{"formula": "BC8 Ge", "xc": "PET-MAD-S 1.6 (machine-learned potential)", "volume [Å³/atom]": 21, "measured": "Ge (Fd-3m): volume = 22.64 Å³/atom (298 K, diffraction)"}
{"formula": "WZ InAs", "xc": "MACE-MPA-0 (machine-learned potential)", "volume [Å³/atom]": 30, "measured": "InAs (F-43m): volume = 27.79 Å³/atom (diffraction)"}